Crystal; Symmetry; System; Theory; Remark; Highest optical phonon frequency at Γ [cm-1]; expt.
ZrWS3Se; No. 156; -; rVV10; without LO-TO splitting; 357; -
SrMgZnGa2; I-4m2; -; MACE-MPA-0 (machine-learned potential); without LO-TO splitting; 211; -
Si3N; P6322; -; hybrid DFT (HSE06); without LO-TO splitting; 388; -
SrPtGa; P63/mmc; -; DFT (PBEsol); without LO-TO splitting; 206; -
Ba2CoAl; R3m; -; DFT (PBEsol); without LO-TO splitting; 289; -
ordered BaMgSe0.5S1.5; No. 25; +1% uniaxial strain along [001]; DFT (PBEsol); without LO-TO splitting; 346; -
BaPtAs2O8; No. 12; -; SevenNet-l3i5+D3(BJ) (machine-learned potential); without LO-TO splitting; 871; -
Lu2Sn2O7 (lutetium stannate); No. 12; -; DFT (PBEsol); without LO-TO splitting; 881; -
KB2TaO6; No. 148; -; DFT (PBEsol); without LO-TO splitting; 1228; -
InSbGeTe4; R3m; -; rVV10; without LO-TO splitting; 157; -
Ga3Al3P2Sb4; No. 156; -; DFT (r2SCAN); without LO-TO splitting; 421; -
Ca2SnTe3; No. 71; +2% uniaxial strain along [010]; DFT (r2SCAN); without LO-TO splitting; 180; -
YP5 (yttrium pentaphosphide); No. 11; +1.6% uniaxial strain along [010]; MACE-MPA-0 (machine-learned potential); without LO-TO splitting; 365; -
Mg2Ga3AlO8; R3m; -; DFT (PBEsol); without LO-TO splitting; 712; -
ordered Ta0.5Nb0.5OBr2I; No. 8; -; rVV10; without LO-TO splitting; 425; -
VSe2 (vanadium diselenide); No. 160; -; DFT-LDA; without LO-TO splitting; 334; -
As3AlN3P; P3m1; -; MACE-MPA-0 (machine-learned potential); without LO-TO splitting; 526; -
In2BiSbS6; No. 31; +0.75% biaxial strain in the (100) plane; DFT (r2SCAN); without LO-TO splitting; 324; -
Zn3In2O6; No. 160; -; DFT (PBEsol); without LO-TO splitting; 700; -
InYCu4; No. 216; -; MACE-MPA-0 (machine-learned potential); without LO-TO splitting; 234; -
TaRh2B4; No. 71; -; PET-OMat-S (machine-learned potential); without LO-TO splitting; 714; -
SiO2 (silica); No. 4; at 16 GPa; DFT (r2SCAN); without LO-TO splitting; 1315; SiO2 (rutile (stishovite), P42/mnm) at ambient pressure: highest zone-centre phonon 967 cm⁻¹ (Raman scattering)
HfZrSn2Te8; I-4m2; -; MACE-MPA-0 (machine-learned potential); without LO-TO splitting; 165; -
KAuCl2; No. 194; -; HISS+SOC; without LO-TO splitting; 362; -
ordered In0.25Al0.75P0.5Sb0.25As0.25; No. 38; at 1.5 GPa; DFT (r2SCAN); without LO-TO splitting; 400; -
RbNa2BN2; I4/mmm; -; PET-OMAD-S (machine-learned potential); without LO-TO splitting; 1630; -
C16 Zr2Ni; -; +1.5% uniaxial strain along [110]; hybrid DFT (HSE06); without LO-TO splitting; 207; -
ordered SnPtS3.5Te0.5; No. 8; +3.6% shear strain between [001] and [010]; PET-MAD-S 1.6 (machine-learned potential); without LO-TO splitting; 327; -
BeCd2S3; P-3m1; -; DFT (r2SCAN); without LO-TO splitting; 392; -
Ta3Cr; No. 71; on the lattice of V3Cr; DFT (r2SCAN); without LO-TO splitting; 363; -
CsAgAsCl6; C2; -; DFT (r2SCAN); without LO-TO splitting; 301; -
ordered Cd0.25Zn0.75Se0.5Te0.5; No. 6; -; PET-MAD-S 1.6 (machine-learned potential); without LO-TO splitting; 208; -